Q: What does PBEsol give for a two-dimensional (2D) nanosheet of SnCdO2 (remark: doubtful)?
A: The electron affinity is 1.84 eV.

Q: What does PBE give for Co [Fm-3m]?
A: The elastic constant C12 is 164.9 GPa, the elastic constant C44 is 139.6 GPa, the largest spin moment on one atom is 1.678 μB, the Poisson's ratio (Hill average) is 0.292, the longitudinal speed of sound in a polycrystal is 6.113 km/s and the transverse speed of sound in a polycrystal is 3.314 km/s.
In the lab, Co (Fm-3m) shows a C12 of 160 GPa (298 K), a C44 of 92 GPa (298 K) and a Poisson's ratio of 0.337 (β (fcc), 298 K). In the lab, Co (P63/mmc) shows a longitudinal speed of sound of 5.732 km/s and a transverse speed of sound of 3000 m/s, or 3 km/s. In the lab, Co (cubic close-packed (fcc), nanocrystalline, Fm-3m) shows an ordered moment of 1.8 μB (film, 21.6 nm, for Co, 300 K, SQUID magnetometry).

Task: estimate the MACE-MPA-0 (machine-learned potential) result for CsSnClI2 [P4/mmm].
Answer: volume 44.6 Å³/atom

Q: What does PW91 give for a two-dimensional (2D) nanosheet of ordered SnS1.25Se0.75 (remark: doubtful)?
A: The ionization energy is 6.19 eV.

Q: What does r2SCAN give for In2GaAs2Sb [P-3m1]?
A: The lowest optical phonon at the zone centre (negative if imaginary) is 49.62 cm⁻¹.

Q: What does r2SCAN give for ordered Ge0.25Si0.75O2 [C2] (ε_biax = +1% in the (001) plane)?
A: The lattice constant a is 7.139 Å, the lattice constant b is 7.130 Å, the lattice constant c is 6.941 Å, the density is 2.678 g/cm³, the mean distance to the nearest neighbour is 1.626 Å and the shortest distance from Ge to its first shell of neighbours is 1.737 Å.

Q: What does HSE06@PBE give for a two-dimensional (2D) nanosheet of ordered HfSe0.75S1.25?
A: The calculated smallest direct gap is 1.516 eV.

Q: What does HSE06@PBE give for Sn2AlTaO6 [P4/mmm]?
A: The calculated band gap is 2.36 eV.

Task: estimate the PET-OMAD-S+D3(BJ) (machine-learned potential) result for Sr2Br3I [P-6m2] (+0.75% biaxial strain in the (10-10) plane).
Answer: energy relative to the unstrained cell 0.370 meV/atom and mean in-plane stress, positive in tension 0.307 GPa

Task: estimate the r2SCAN result for BaCaTi2O6 [Fm-3m] (using the BaSrTi2O6 cell parameters).
Answer: Poisson's ratio (Hill average) 0.232, longitudinal speed of sound in a polycrystal 8.064 km/s, transverse speed of sound in a polycrystal 4.762 km/s and elastic Debye temperature 679.6 K

Q: What does PET-OMat-S (machine-learned potential) give for CaSn2Pb [P4/mmm]?
A: The shear modulus (Hill average) is 19.02 GPa, the Young's modulus (Hill average) is 49.59 GPa, the elastic constant C11 is 62.20 GPa, the elastic constant C12 is 29.23 GPa, the elastic constant C13 is 32.76 GPa and the elastic constant C33 is 64.68 GPa.

Q: What does SevenNet-l3i5 (machine-learned potential) give for BaSrRu2O6 [Amm2]?
A: The bulk modulus is 138 GPa.

Q: What does PBEsol give for TaWPt2Te8 [P2/m]?
A: The density of states within about 0.4 eV of the Fermi level is 0.573 states/eV per atom.

Q: What does PBEsol give for SrCaHf2O6 [Pmm2] (using the BaCaHf2O6 cell parameters)?
A: The mean distance to the nearest neighbour is 2.120 Å and the mean distance from the Sr site to its 12 nearest neighbours is 2.923 Å.

Task: estimate the WC result for Si3As4 [I-43d] (remark: doubtful: it includes the strain energy of another functional's geometry).
Answer: formation energy 0.15 eV/atom

Task: estimate the PET-OMat-S (machine-learned potential) result for ZnSiSb2 [R3m].
Answer: volume 28.7 Å³/atom